[MS2] ZrNb2TiSi4 (space group Pmm2, No. 25), at 10 GPa: volume = 15.0 Å^3/atom
[GGA-PBE] Hf3BC2 (space group I4/mmm, No. 139), at 12 GPa: volume = 12.4 Å^3/atom
[PET-OMat-S (machine-learned potential)] 2H-AlCuO2 (space group P63/mmc): volume = 10.2 Å^3/atom [observed: volume = 9.99 Å³/atom (diffraction)]
[GGA-PBEsol] CaZnO2 (space group P3m1, No. 156): volume = 14.5 Å^3/atom
[GGA-PBE] delafossite AgAlO2 (space group R-3m): volume = 11.4 Å^3/atom [observed: AgAlO2 (P63/mmc): volume = 11.09 Å³/atom (diffraction)]
[r²SCAN] B2 AuCd: volume = 19.0 Å^3/atom [observed: volume = 18.30 Å³/atom (diffraction)]
[r²SCAN] Al6NP3Sb2 (space group P3m1), at 6 GPa: volume = 20.0 Å^3/atom
[r²SCAN] VWO5 (space group Pmn21, No. 31): volume = 12.9 Å^3/atom